Ti₅NbC₆ [P3̄m1, #164], uniaxial strain ∥ [0001]: +3% by AM05 -> density of electronic states g(E) within roughly 0.4 eV on either side of the Fermi level 0.236 states/eV per atom
Ga6AlP3As4 [R3m] by DFT (r2SCAN) -> lattice parameter a 3.942 Å, lattice parameter c 67.64 Å, calculated density 4.585 g/cm^3, nearest-neighbor distance averaged over all atoms 2.399 Å
ordered NbTaGe₀.₅Si₀.₅ [P4mm, #99] by DFT (LDA) -> density of electronic states g(E) within roughly 0.2 eV on either side of the Fermi level 0.518 states/eV per atom
NiCo₃Nb₂Si₄ [C222, #21] by DFT (PBEsol) -> total magnetic moment per atom 0.0 Bohr magnetons per atom
ordered Mg₀.₅Cd₀.₅Sc [Fm3̄m, #225], using the MgSc₂In cell parameters by DFT (PBEsol) -> EPC constant λ 0.205, electron MFP at 300 K 4.720 nm
Sn₂HfO₆ [P3̄1m, #162], uniaxial strain ∥ [0001]: +2.4% by LC-ωPBE -> average volume per atom 12 Å³/atom
FeCo4Ge3 [P4/mmm] by DFT (PBEsol) -> compression modulus 180 GPa
HfSiC2 [P3m1], +1% uniaxial strain along [0001] by DFT (r2SCAN) -> average transverse strain -0.313 %
Li₃SO₄F [P4̄3m, #215] by DFT (PBEsol) -> me* 0.70 m0
V₃HfC₂N₂ [Pmmm, #47] by r²SCAN+SOC -> density of electronic states g(E) within roughly 0.2 eV on either side of the Fermi level 0.562 states/eV per atom
chalcopyrite TlAgSe₂ [I4̄2d, #122], -2.25% (100) biaxial strain by AM05 -> average volume per atom 29 Å³/atom; vs measured: unstrained TlAgSe2 (P-31m): volume = 28.01 Å³/atom (diffraction)
Heusler InNi₂Ti by AM05 (remark: without LO-TO splitting) -> ω_max(Γ) 227 cm-1
GaSc₂N₃ [P3̄m1, #164] by DFT (PBEsol) -> hole conductivity effective mass (directional harmonic mean) 0.629 m0, G_Hill 116.6 GPa, aggregate Young's modulus Y (VRH) 296.6 GPa, single-crystal elastic constant C11 421.3 GPa, single-crystal elastic constant C12 133.4 GPa
ordered Cd₀.₆Zn₀.₄S₀.₈Se₀.₂ [R3m, #160], uniaxial strain ∥ [112̄0]: -1.5% by DFT (r2SCAN) (remark: without LO-TO splitting) -> ω_max(Γ) 335 cm-1
MgScHf [P3m1] by hybrid DFT (HSE06) -> average volume per atom 24 Å³/atom
ordered Na₀.₅Li₀.₅RbS [C2, #5] by DFT (PBEsol) -> average first-shell bond length around the Rb site 3.235 Å
Ni2CuIn [P4/mmm] by DFT (r2SCAN) -> single-crystal elastic constant C13 139.2 GPa, single-crystal elastic constant C33 207.9 GPa, single-crystal elastic constant C44 104.0 GPa, ν (Hill average) 0.312, longitudinal acoustic velocity (polycrystalline average) 5.177 km/s, polycrystalline shear wave velocity 2.704 km/s
CdNaKO₂ [C2/m, #12] by hybrid DFT (HSE06) -> formation energy from the elements -1.1 eV per atom
ordered Cd₀.₂₅Zn₀.₇₅Se₀.₂₅Te₀.₇₅ [Amm2, #38], -0.5% (010) biaxial strain by DFT (r2SCAN) -> static εr 10
ordered Mg₀.₈Zn₀.₂O [Immm, #71] by SCAN -> me* 0.36 m0
Zn₃HgCd₂Te₆ [P3m1, #156] by DFT (PBEsol) (remark: without LO-TO splitting) -> ω_max(Γ) 192 cm-1
GaKAsH [P3m1, #156] by HLE16 -> relative permittivity εr (electronic contribution, averaged over directions) 6.214, zero-frequency electronic refractive index (directional average) 2.493
ZnZrHfN [C2/m, #12] by r²SCAN+SOC (remark: doubtful: it includes the strain energy of another functional's geometry) -> mixing enthalpy with respect to R3̄m Hf₂ZnN and R3̄m Zr₂ZnN -14.45 meV atom⁻¹
ordered In₀.₂₅Al₀.₇₅P₀.₅Sb₀.₅ [P3m1, #156] by r²SCAN+D3(BJ)-ATM -> hole conductivity effective mass (directional harmonic mean) 0.278 m0
C₂H₃AgClN [P2₁/m, #11], pressure: 6 GPa by G0W0+BSE -> ground-state direct-exciton binding energy 0.776 eV, excitation energy of the lowest-lying bright excitonic state 4.098 eV, refractive index at 589 nm including excitonic effects 2.066
Al₂GaP₃ [I4̄m2, #119] by PET-OMat-S (machine-learned potential) -> average volume per atom 21 Å³/atom
ordered Ga₀.₈Al₀.₂As₀.₄Sb₀.₆ [Imm2, #44] by PET-OMat-S (machine-learned potential) -> lowest ω_opt(Γ) (< 0 if imaginary) 48.61 cm-1, κl,avg (300 K) 14.28 W m-1 K-1, average lattice thermal conductivity of the isotopically pure crystal at 300 K 14.45 W m-1 K-1
Zn₂CdTe₃ [P31m, #157] by DFT (LDA) -> hole conductivity effective mass (directional harmonic mean) 0.201 m0
Ag₅Ti [P4/mmm, #123], using the HfAg₅ cell parameters by DFT (LDA) -> calculated bandgap energy 0.0 eV
Mg2Y [P6/mmm] by OFR2 -> calculated bandgap energy 0.0 eV
PdTiGeSi [Pmn2₁, #31] by DFT (PBEsol) (remark: without LO-TO splitting) -> ω_max(Γ) 370 cm-1
B₃N₂As [R32, #155], using the B₃N₂P cell parameters by SCAN0 -> calculated minimum direct energy gap 3.427 eV